Computed values

scheelite-type strontium molybdate(VI) (I4<sub>1</sub>/a) by r2SCANh → average volume per atom 14.6 A^3/atom [measured: volume 14.55 Å³/atom (diffraction)]
V5Cr (Cmmm) by r2SCAN+rVV10 → average volume per atom 12.9 A^3/atom
rock-salt BaTe (Fm-3m) by r2SCAN meta-GGA → average volume per atom 44.0 A^3/atom [measured: volume 42.62 Å³/atom (diffraction)]
InHf4N3 (P-6m2) by r2SCAN meta-GGA → average volume per atom 14.2 A^3/atom
lanthanum rhodium arsenide (LaRh<sub>5</sub>As<sub>2</sub>) (Immm) by r2SCAN meta-GGA → average volume per atom 16.8 A^3/atom
Fe5Al2Si (I4/mmm) by r2SCAN meta-GGA → average volume per atom 11.8 A^3/atom
intermetallic Fe<sub>3</sub>Ni<sub>12</sub>Rh (P4/mmm) by r2SCAN meta-GGA → average volume per atom 11.0 A^3/atom
barium copper oxide (BaCu<sub>3</sub>O<sub>4</sub>) (Cmmm) by r2SCAN meta-GGA → average volume per atom 14.9 A^3/atom [measured: volume 14.97 Å³/atom (diffraction)]
WAl5 (P6322) by r2SCAN meta-GGA → average volume per atom 15.1 A^3/atom
bismuth magnesium selenide (Bi<sub>4</sub>MgSe<sub>7</sub>) (P-3m1) by r2SCAN+rVV10 → average volume per atom 27.7 A^3/atom
silver iron vanadium oxide (Ag<sub>3</sub>FeV<sub>2</sub>O<sub>8</sub>) (C2/c) by HSE06 hybrid DFT → average volume per atom 13.1 A^3/atom [measured: volume 12.84 Å³/atom (293 K, diffraction)]
Hf<sub>2</sub>CO (R-3m) by r2SCAN meta-GGA → average volume per atom 12.2 A^3/atom
Bi<sub>2</sub>MgTiO<sub>6</sub> (bismuth magnesium titanate) (R3) by r2SCAN meta-GGA → average volume per atom 12.6 A^3/atom
Nb5Se4 (I4/m) by r2SCAN meta-GGA → average volume per atom 18.9 A^3/atom
AuSc3O6 (P-1) by HSE06 hybrid DFT → average volume per atom 11.4 A^3/atom
nickel mercury sulfide (Ni<sub>3</sub>Hg<sub>2</sub>S<sub>2</sub>) (R-3m) by r2SCAN meta-GGA → average volume per atom 16.6 A^3/atom
V8Rh (I4/mmm) by r2SCAN meta-GGA → average volume per atom 13.2 A^3/atom
TmZnAsO (P4/nmm) by r2SCAN meta-GGA → average volume per atom 16.6 A^3/atom
Ge2SiAs3 (C2/m) by r2SCAN+rVV10 → average volume per atom 23.4 A^3/atom
hafnium zinc tin antimonide (Hf<sub>5</sub>ZnSnSb<sub>2</sub>) (Cmcm) by r2SCAN meta-GGA → average volume per atom 20.3 A^3/atom
Ni<sub>6</sub>Si<sub>2</sub>B (P-62m) by r2SCAN meta-GGA → average volume per atom 10.0 A^3/atom [measured: volume 10.38 Å³/atom (diffraction)]
BaSn(PO<sub>4</sub>)<sub>2</sub> (C2/m) by r2SCAN+rVV10 → average volume per atom 13.9 A^3/atom [measured: volume 14.13 Å³/atom (293 K, diffraction)]
double perovskite Ca<sub>2</sub>NiWO<sub>6</sub> by r2SCAN+U → average volume per atom 11.5 A^3/atom [measured: volume 11.50 Å³/atom (diffraction)]
lithium beryllium arsenide (LiBeAs) (P4/nmm) by r2SCAN meta-GGA → average volume per atom 14.4 A^3/atom [measured: volume 14.57 Å³/atom (diffraction)]
Lu2UO6 (P321) by r2SCAN meta-GGA → average volume per atom 14.1 A^3/atom
intermetallic Ac<sub>2</sub>Hg<sub>5</sub> (Ibam) by r2SCAN meta-GGA → average volume per atom 28.8 A^3/atom
gallium niobium sulfide (GaNb<sub>4</sub>S<sub>8</sub>) (F-43m) by r2SCAN meta-GGA → average volume per atom 19.4 A^3/atom [measured: volume 19.14 Å³/atom (293 K, diffraction)]
Mg<sub>6</sub>Se<sub>5</sub>S (C2/m) by r2SCAN+rVV10 → average volume per atom 19.8 A^3/atom
perovskite calcium manganese oxide (Pnma) by r2SCAN meta-GGA → average volume per atom 10.2 A^3/atom
SrPd3O6 (Cmmm) by r2SCAN meta-GGA → average volume per atom 12.1 A^3/atom
Sc<sub>2</sub>TeS<sub>2</sub> (Immm) by HSE06 hybrid DFT → average volume per atom 25.1 A^3/atom
ThTiO4 (I41/a) by HSE06 hybrid DFT → average volume per atom 13.0 A^3/atom